First-principles data

La2O3 in Pnma by DFT-LDA → calculated band gap 2.36 eV [expt.: La2O3 (P-3m1): band gap = 5.5 eV (optical edge)]
LaCoSb2 in P4/nmm by r2SCAN+rVV10 → volume 24.3 Å³ per atom
tetragonal Na$_2$SrSbF in P4/mmm, No. 123, fixed Na$_2$SrBiF cell by r2SCANh → calculated band gap 1.80 eV
monoclinic Sr$_2$CrNbO$_6$ in C2/m, No. 12 by CAM-B3LYP (remark: not the ground state; without LO-TO splitting) → top optical phonon 870 cm⁻¹
rhombohedral In$_2$Al$_5$As$_6$Sb in R3m, No. 160 by GGA-PBEsol → lowest optical phonon at the zone centre (negative if imaginary) 25.66 cm⁻¹
monoclinic Lu$_3$Pd$_6$AgAu$_2$ in C2/m, No. 12 by GGA-PBEsol → bulk modulus 152 GPa
tetragonal Ag$_2$Pd$_3$Zn in P4/mmm, No. 123 by r²SCAN → resistivity at 300 K 2.7 μΩ cm
rock-salt ZrN, [001]–[110] shear strain: +6.75% by rSCAN → density of states within about 0.2 eV of the Fermi level 0.308 states/eV per atom, mean Fermi velocity 10.41 10⁵ m/s, shear stress 8.354 GPa
monoclinic Ag$_2$GeS$_3$ in Cc, No. 9 by r²SCAN → lowest optical phonon at the zone centre (negative if imaginary) 19.80 cm⁻¹
ZnAsS3 in C2/m, +0.5% biaxial strain in the (001) plane by HSE06+D3 (remark: without LO-TO splitting) → top optical phonon 441 cm⁻¹
tetragonal Hg$_4$Cu in I4/mmm, No. 139 by DFT-LDA → energy of formation 0.08 eV per atom
orthorhombic Ta$_2$Nb$_2$AsN$_3$ in Pmm2, No. 25, -1.6% equibiaxial strain in (001) by r²SCAN → lattice constant a 2.936 Å, lattice constant b 2.983 Å, lattice constant c 11.09 Å, density 11.36 g/cm³, mean distance to the nearest neighbour 2.277 Å, shortest distance from N to its first shell of neighbours 2.239 Å
orthorhombic K$_2$Au$_2$Se$_3$S in Amm2, No. 38 by GGA-PBEsol → bulk modulus 24 GPa
orthorhombic K$_2$TaNbO$_6$ in Imm2, No. 44, +1% equibiaxial strain in (010) by MACE-MPA-0 (machine-learned potential) → energy relative to the unstrained cell 1.412 meV/atom, mean in-plane stress, positive in tension 1.605 GPa
tetragonal CsSrAs in P4/nmm, No. 129 by GGA-PBEsol → lowest optical phonon at the zone centre (negative if imaginary) 29.95 cm⁻¹
tetragonal KLiMgSe$_2$ in I-4m2, No. 119 by MVS → calculated smallest direct gap 4.006 eV
monoclinic Pb$_2$MgSnSe$_4$ in P2/m, No. 10 by CHGNet 0.3.0 (machine-learned potential) (remark: without LO-TO splitting) → top optical phonon 131 cm⁻¹
NiCu2 in P-3m1, +2.25% uniaxial strain along [11-20], other dimensions held by CHGNet 0.3.0 (machine-learned potential) → lowest optical phonon at the zone centre (negative if imaginary) 76.12 cm⁻¹
orthorhombic K$_3$InP$_2$ in Ibam, No. 72 by r²SCAN (remark: doubtful) → mean electronic relative permittivity 5.768, long-wavelength refractive index (mean over directions) 2.402
orthorhombic Ta$_2$AlW$_6$Ti$_3$ in Imm2, No. 44 by r2SCAN+SOC → volume 16.3 Å³ per atom
Li2O in Pnma, -2.4% biaxial strain in the (001) plane by PBE0 → calculated smallest direct gap 8.541 eV
orthorhombic CsKNaLiTe$_2$ in Pmm2, No. 25 by GGA-PBEsol → volume 34.7 Å³ per atom
cubic MnF$_3$ in Pm-3m, No. 221 by r2SCAN+rVV10 → density of states within about 0.2 eV of the Fermi level 0.131 states/eV per atom, spin polarisation near the Fermi level 100 %, largest spin moment on one atom 3.566 μB [expt.: MnF3 (monoclinic, C2/c): ordered moment = 4 μB (for Mn, 4.2 K)]
cubic RuNi$_3$Si$_8$ in Pm-3m, No. 221 by MACE-MPA-0 (machine-learned potential) → energy of formation -0.38 eV per atom
HfPtSi in F-43m by TASK → mean electron mass 1.00 electron masses
Cs₂ZnTiTe₄ in #121 by evGW0@PBEsol → calculated smallest direct gap 3.164 eV
orthorhombic W$_2$V$_3$ in Fmmm, No. 69 by HSE → calculated band gap 0.00 eV
monoclinic La$_6$As$_3$PSe$_2$ in C2, No. 5 by SevenNet-0 (machine-learned potential) → bulk modulus 66 GPa
rhombohedral Ta$_2$V$_3$Re in R-3m, No. 166 by PET-OMat-S (machine-learned potential) → bulk modulus 224 GPa
tetragonal Cs$_2$AgCl$_7$ in I4/mmm, No. 139, +2.4% [001] uniaxial strain by r²SCAN → mean transverse strain -0.175 %
YLaAgCu in F-43m by DFT-LDA → density of states within about 0.2 eV of the Fermi level 0.859 states/eV per atom
hexagonal Ca$_2$AuCuP$_2$ in P-6m2, No. 187, -1% equibiaxial strain in (10-10) by SevenNet-0 (machine-learned potential) (remark: without LO-TO splitting) → top optical phonon 312 cm⁻¹